Calculated properties

Q: What does r2SCAN give for Ni5Cu2SiB2 (space group P4/mbm)?
A: The atomic volume is 9.8 A^3/atom.

Q: What does r2SCAN+rVV10 give for C18H20N8O2Pt (space group P-1, triclinic)?
A: The atomic volume is 9.5 A^3/atom.

Task: estimate the r2SCAN result for the Hf-Nb-Mo compound HfNb4Mo5 (space group P4/mmm, tetragonal).
Answer: atomic volume 16.9 A^3/atom

Task: estimate the r2SCAN result for KEu(SeO3)2 (space group C2/c).
Answer: atomic volume 16.3 A^3/atom

Q: What does r2SCAN give for Cu2PbSiS4 (space group P3_221, trigonal)?
A: The atomic volume is 20.0 A^3/atom.

Q: What does r2SCAN give for CaZn2F6 (space group C2/m)?
A: The atomic volume is 13.5 A^3/atom.

Q: What does r2SCAN give for the Ba-La-Al compound Ba3LaAl8 (space group R3m, rhombohedral)?
A: The atomic volume is 24.7 A^3/atom.

Task: estimate the r2SCAN+rVV10 result for rhenium iodide (ReI3) (space group P2_1/m, monoclinic).
Answer: atomic volume 36.6 A^3/atom
In experiments on ReI3 (P21/m), the volume is 35.92 Å³/atom (diffraction).